Simulation summary

Ca$_2$Zn$_3$La [P4/mmm, No. 123]; HSE06 hybrid DFT; calculated electronic band gap 0.00 eV
AuCuIn2Te4 [I-4]; HSE06 hybrid DFT; cell volume per atom 31.9 Å³/atom
GaCl [C2/m, No. 12]; rVV10; cell length a 9.013 Å; lattice constant b 4.737 Å; c-axis lattice parameter 5.813 Å; density 3.193 g/cm^3; ⟨d$_{NN}$⟩ 2.456 Å; β (conventional cell) 118.2 °
Pd$_3$Cu [Pmmm, No. 47]; rMS-RPBEl; DOS within ~0.2 eV of E$_F$ 1.440 states/eV per atom; average v$_F$ 2.397 10⁵ m/s
BeCd3S2Te2 [Fmm2]; r2SCAN meta-GGA (remark: without LO-TO splitting); highest Γ-point phonon frequency 477 1/cm
MnNiCu$_2$ [I4/mmm, No. 139]; SevenNet-0 (machine-learned potential); bulk modulus B 129 GPa
Cu$_2$In$_4$SbPTe$_4$ [C222, No. 21]; r2SCAN meta-GGA (remark: doubtful: the gap is so narrow that the bands may be inverted); electron effective mass m* 0.03 mₑ
ordered Ga$_{0.75}$Al$_{0.25}$As$_{0.5}$Sb$_{0.5}$ [P3m1, No. 156]; optPBE-vdW; heat of formation -0.25 eV/atom
ordered Cd$_{0.2}$Zn$_{0.8}$S$_{0.6}$Te$_{0.4}$ [R3m, No. 160], +1.5% biaxial strain in the (11-20) plane, other dimensions held; r2SCAN meta-GGA; lowest zone-center optical phonon frequency (negative if imaginary) 29.88 1/cm
ordered Hf$_{0.5}$Zr$_{0.5}$TaGe [I4mm, No. 107]; HSE06 hybrid DFT; bulk modulus B 166 GPa
MgCO$_3$ [P321, No. 150], -1% uniaxial strain along [0001]; MS0; strain-induced change in total energy 0.541 meV/atom; uniaxial stress (tension positive) -1.591 GPa
WSe$_2$ [P4$_2$/mnm, No. 136]; OFR2; cell volume per atom 21.1 Å³/atom [experiment: WSe2 (P63/mmc): volume = 20.15 Å³/atom (diffraction)]
MgY$_2$Cu [P4/mmm, No. 123], on the lattice of MgY2Ag; DFT (PBEsol); DOS within ~0.2 eV of E$_F$ 1.129 states/eV per atom; average v$_F$ 2.560 10⁵ m/s; free-carrier plasma energy averaged over all directions 3.396 eV; bare in-plane plasma frequency ω$_p$,ab 3.616 eV; Drude plasma energy ħω_p along the c axis 2.908 eV; ρ$_{0λ}$ averaged over transport directions 14.45 10⁻¹⁶ Ω m²
CdHOBr [P6$_3$mc, No. 186], +1.5% biaxial strain in the (0001) plane; DFT (PBEsol); low-frequency dielectric constant 10.1
Ru2Ni3Ag [P4/mmm]; DFT-LDA; DOS within ~0.2 eV of E$_F$ 1.303 states/eV per atom
Sr$_2$SnPbSi [Pm, No. 6], +2.4% biaxial strain in the (010) plane; r2SCAN meta-GGA; longest center-to-vertex distance in the Pb coordination polyhedron 2.736 Å; lattice strain perpendicular to the (010) planes -1.191 %
FeRh$_2$In [P4/mmm, No. 123], -1.5% uniaxial strain along [100]; MACE-MPA-0 (machine-learned potential) (remark: without LO-TO splitting); highest Γ-point phonon frequency 203 1/cm
CaPtP [P6$_3$/mmc, No. 194]; HSE06 hybrid DFT; heat of formation -1.21 eV/atom
Zr$_3$S$_2$Se$_4$ [R3, No. 146], +1% uniaxial strain along [0001]; DD-RSH-CAM; calculated electronic band gap 1.33 eV
Pt$_8$Ag [I4/mmm, No. 139]; HSE12s; calculated electronic band gap 0.00 eV
CsRbAsBr$_5$ [Imm2, No. 44]; BLYP (remark: doubtful); electron effective mass m* 1.03 mₑ
Na$_3$ScO$_3$ [Pm-3m, No. 221]; r2SCAN meta-GGA (remark: doubtful); hole eff. mass (directional harmonic avg.) 0.785 mₑ
LaCu$_2$BiO$_2$S$_2$ [P4mm, No. 99], on the lattice of LaCu2BiO2Se2; HSE06 hybrid DFT; lowest zone-center optical phonon frequency (negative if imaginary) -25.08 1/cm
TiRuCoGa [F-43m, No. 216], at 4 GPa; HISS (remark: doubtful); calculated lowest direct band-gap energy E$_{dir}$ 0.761 eV
ordered KNaSe$_{0.5}$Te$_{0.5}$ [P4mm, No. 99]; DFT (PBEsol) (remark: without LO-TO splitting); highest Γ-point phonon frequency 201 1/cm
Cu$_2$HgTiSSe$_3$ [Cm, No. 8], +3% shear strain between [001] and [010]; DFT (PBEsol) (remark: without LO-TO splitting); highest Γ-point phonon frequency 393 1/cm
TaAu [P4/nmm, No. 129]; vdW-DF3-opt1; DOS within ~0.2 eV of E$_F$ 0.767 states/eV per atom
HfZrGe [P4/nmm, No. 129]; BEEF-vdW; cell volume per atom 19.9 Å³/atom
wurtzite BeO, +1% uniaxial strain along [11-20]; r2SCAN meta-GGA; cell volume per atom 6.9 Å³/atom [experiment: unstrained BeO (P63mc): volume = 6.90 Å³/atom (diffraction)]
Si4GeC3 [P-43m], -1.6% biaxial strain in the (001) plane; PET-MAD-S 1.6 (machine-learned potential) (remark: without LO-TO splitting); highest Γ-point phonon frequency 722 1/cm
Cs$_2$KAg$_3$C$_6$ [C2/m, No. 12]; DD-RSH-CAM; calculated electronic band gap 4.85 eV
CdIr3 [Imm2]; r2SCAN meta-GGA; cell length a 2.771 Å; lattice constant b 9.022 Å; c-axis lattice parameter 4.856 Å; density 18.85 g/cm^3; ⟨d$_{NN}$⟩ 2.719 Å; average distance from Cd to its 12 nearest neighbors 2.789 Å